DFT (PBE) gives CsCl-type RbI (space group Pm-3m) a unit-cell edge length a of 4.485 Å.
DFT (PBE) predicts that the (11$\bar{2}$0) facet of trigonal titanium molybdenum carbide (TiMoC) (space group P3m1) (6.0 Å film) has a vacuum work function of 3.52 eV.
rVV10 gives N substituting for O (site 2 of 3) in MoO3-II (space group P21/m) (1 in 24) a total spin magnetic moment of the cell of 1 μ_B and a largest single-site spin moment (m$_{max}$) of 0.544 μ_B.
HSE06@PBE gives monoclinic aluminum niobate (001) (6.2 Å film) a calculated direct gap E$_g$,dir of 5.789 eV.
DFT (r2SCAN) predicts that a neutral S vacancy in PdPt3S4 (space group Fmmm) (24-atom cell, from the pure elements) has a formation energy of 3.64 eV.
PET-OMat-S (machine-learned potential) predicts that the (11$\bar{2}$0) facet of rhombohedral gallium aluminum nitride (GaAlN$_2$) (space group R3m) (7.9 Å film) has a surface energy of 2.01 J/m2.
r2SCAN+D3(BJ) gives a neutral Nb-on-Mo antisite (site 2 of 3) in NbMo3S8 (space group Pmm2) (24-atom cell) a mean outward relaxation of the nearest neighbours around the defect of 0.028 Å and a max. displacement of host atoms of 0.033 Å.
DFT (PBEsol) predicts that HgZn3Te3Se (space group Cm) has an effective mass of electrons of 0.05 m_0.
PET-OMat-S (machine-learned potential) gives neutral V$_{\mathrm{N}}$ (site 2 of 8) in monoclinic SnGeSi$_4$N$_8$ (space group Pm) (28-atom cell, from the pure elements) a formation energy of 2.35 eV.
DFT (PBEsol) gives the (11$\bar{2}$0) facet of hexagonal cobalt germanide (Co$_3$Ge$_2$) (space group P$\bar{6}$m2) (5.8 Å film) a vacuum work function of 4.90 eV.
WC gives neutral V$_{\mathrm{Na}}$ in alpha-sodium cobalt oxide (28-atom cell) a total spin magnetic moment of the cell of 0.997 μ_B and a largest single-site spin moment (m$_{max}$) of 0.125 μ_B.
DFT (PBEsol) predicts that ZnSnTe3 (space group R3m) has a formation energy per atom of -0.16 eV/atom.
DFT (r2SCAN) gives monoclinic iron nickel boride (FeNiB$_2$) (space group P2$_1$/m) a N(E) within ~0.2 eV of E$_F$ of 0.332 states/eV per atom.
DFT (PBE) predicts that the (100) surface of VCoAg (space group Imm2) (4.4 Å film) (remark: doubtful) has a mean nearest-neighbour (NN) spacing of 2.388 Å, a film thickness t from the outermost nuclear positions of 3.739 Å and a separation of the closest pair of atoms of 2.160 Å.
SevenNet-l3i5 (machine-learned potential) predicts that orthorhombic SrBaF$_2$Cl$_2$ (space group Imma) has a polycrystalline shear wave velocity of 2.028 km s⁻¹ and a Debye temperature from elastic wave velocities of 239.4 K.
DFT (r2SCAN) gives ZrSi2-type hafnium digermanide (001) (5.6 Å film) a N(E) within ~0.2 eV of E$_F$ of 0.442 states/eV per atom.
HSE06@PBE gives rhombohedral gallium(II) sulfide (space group R3m) a calculated direct gap E$_g$,dir of 2.478 eV. Experimentally, GaS (P63/mmc) has a smallest direct gap of 2.92 eV (modulated reflectance at room temperature).
DFT (r2SCAN) gives cubic strontium hexaboride (311) (space group Pm$\bar{3}$m) (3.8 Å film) a vacuum work function of 3.66 eV. Experiment gives SrB6 (Pm-3m) a work function of 2.7 eV.
DFT (PBEsol) gives MnP-type nickel monosilicide (100) (space group Pnma) (10.2 Å film) a surface energy of 2.42 J/m2.
HSE06@PBE gives zinc-blende magnesium selenide (110) (space group F$\bar{4}$3m) (16.8 Å film) a calculated VBM–CBM gap of 3.66 eV. Measurements on bulk MgSe (zinc blende, F-43m) find a band gap of 4.05 eV (300 K).
optB88-vdW gives LaB5C (space group P4mm) an electronic DOS g(E$_F$) of 0.210 states/eV per atom.
DFT (PBE) predicts that Sb$_{\mathrm{Te}}$ in orthorhombic potassium telluride (space group Immm) (under +1% of biaxial strain in the (110) plane, 1 in 8) has a unit-cell edge length a of 5.762 Å, a b-axis lattice constant of 5.885 Å, a c lattice constant of 8.322 Å, an average nearest-neighbor distance at the 8-coordinate dopant site of 3.621 Å and a relative change in volume per atom of 0.058 %.
DFT (PBE) gives the (001) surface of PdSeS (space group P21/c) (5.8 Å film) (remark: doubtful: it includes the strain energy of another functional's geometry) a surface energy of 0.31 J/m2.
DFT (PBE) gives Fe substituting for Nb in Ba2ZrNbO6 (space group Fm-3m) (1 in 4) (remark: doubtful) a N(E) within ~0.4 eV of E$_F$ of 0.157 states/eV per atom.